We ran r2SCAN meta-GGA on orthorhombic RuCoPdNi (Pmmm) (+3% biaxial strain in the (001) plane) and found that its calculated band gap is 0.00 eV.
We ran PBE+D3(BJ) on trigonal ordered NbS₀.₂₅Se₁.₇₅ (P3m1) (-3% biaxial strain in the (0001) plane) and found that its relative change in the (0001) interplanar spacing is 1.147 %.
When TiMoSeS (P3m1) is calculated with DFT (PBEsol), the lattice parameter a is 3.259 angstrom, the lattice constant c is 6.600 angstrom, the ρ is 6.972 g/cm³, the mean nearest-neighbor separation is 2.458 angstrom, the shortest bond length from Mo to its first coordination sphere is 2.439 angstrom and the longest Mo–neighbour distance in the first coordination sphere is 2.603 angstrom.
When In4SbAs2P (P-42m) (-2% biaxial strain in the (110) plane) is calculated with DFT (PBEsol), the lattice parameter a is 6.144 angstrom, the lattice constant c is 6.008 angstrom, the ρ is 5.580 g/cm³, the mean nearest-neighbor separation is 2.600 angstrom, the shortest bond length from As to its first coordination sphere is 2.622 angstrom and the longest As–neighbour distance in the first coordination sphere is 2.641 angstrom.
When tetragonal ordered HgBr₀.₅I₀.₅ (I4mm) (+3% biaxial strain in the (110) plane) is calculated with DFT (PBEsol), the calculated minimum vertical band gap is 2.103 eV.
We ran MACE-MPA-0 (machine-learned potential) on hexagonal ordered Si₀.₅Ge₀.₅ (P6₃/mmc) and found that its volume per atom is 18.4 Å³/atom.
We ran GFN1-xTB (tight binding) on monoclinic Ti₅HfCN₅ (Cm) and found that its volume per atom is 9.5 Å³/atom.
We ran DFT-LDA on tetragonal Sr₂HfMnO₆ (P4/mmm) (started as P4/mmm) (remark: not the ground state; doubtful: it includes the strain energy of another functional's geometry) and found that its heat of formation is -3.13 eV atom⁻¹.
When trigonal ordered MoSe₁.₂₅Te₀.₇₅ (P3m1) is calculated with PET-OMat-S+D3(BJ) (machine-learned potential), the heat of formation is -0.51 eV atom⁻¹.
When AlB2-type TaB2 (P6/mmm) is calculated with DFT (PBEsol), the lowest optical phonon frequency at Γ (imaginary shown as negative) is 413.0 1/cm.
When GaAlP2 (P3m1) (-3% uniaxial strain along [11-20]) is calculated with PET-OMat-S+D3(BJ) (machine-learned potential), the volume per atom is 19.9 Å³/atom.
We ran SCAN on monoclinic WTi₃O₈ (C2/m) and found that its DOS within ~0.4 eV of E_F is 0.381 states/eV per atom, its spin polarisation near the Fermi level is 56.93 % and its largest single-site spin moment (m_max) is 0.905 μ_B.
When AuCu5Sn6 (P-3m1) is calculated with SevenNet-l3i5 (machine-learned potential) (remark: without LO-TO splitting), the highest phonon wavenumber at q = 0 (without LO–TO splitting) is 196 1/cm.
We ran DFT (PBE) on tetragonal Pb₂TiSnO₆ (I4mm) (+0.5% biaxial strain in the (001) plane) and found that its CBM effective mass is 0.73 m₀.
When tetragonal Pt₂P (P4/nmm) is calculated with SevenNet-l3i5 (machine-learned potential) (remark: doubtful: it relaxed to a cell whose proportions differ from the given one's by over 8%), the volume per atom is 16.1 Å³/atom.
We ran DFT (PBE) on hexagonal Mg₂Ti₃O₈ (P6₃mc) (on the lattice of Mg2Zr3O8) and found that its CBM effective mass is 3.19 m₀.
When orthorhombic Ni₃Cu₃In₂ (Pmm2) is calculated with DFT (PBEsol), the volume per atom is 13.0 Å³/atom.
When trigonal ScAl₄BN₆ (P3m1) (at 3 GPa) is calculated with DFT (PBEsol), the lattice parameter a is 3.077 angstrom, the lattice constant c is 14.92 angstrom, the ρ is 3.363 g/cm³, the mean nearest-neighbor separation is 1.816 angstrom, the shortest bond length from B to its first coordination sphere is 1.474 angstrom and the longest B–neighbour distance in the first coordination sphere is 1.474 angstrom.
We ran DFT (PBEsol) on TiMoAl2 (Pmmm) (at 3 GPa) and found that its volume per atom is 15.0 Å³/atom.
We ran DFT-LDA on W3MoSe6Te2 (P3m1) (-1.5% biaxial strain in the (0001) plane) and found that its calculated band gap is 0.54 eV.
We ran PBE+D3(BJ) on hexagonal ordered W₀.₅Mo₀.₅S₂ (P6̄m2) and found that its total (electronic + ionic) dielectric constant is 12.3.
When ferruccite (NaBF4) (Cmcm) is calculated with DFT-LDA, the volume per atom is 10.6 Å³/atom. As measured, it has a volume of 12.11 Å³/atom (diffraction).
When monoclinic FeNiI₄ (C2/m) is calculated with rev-vdW-DF2, the magnetization M is 0.99 μB/atom.
When alpha-zirconium is calculated with vdW-DF, the volume per atom is 24.1 Å³/atom. As measured, it has a volume of 23.28 Å³/atom (diffraction).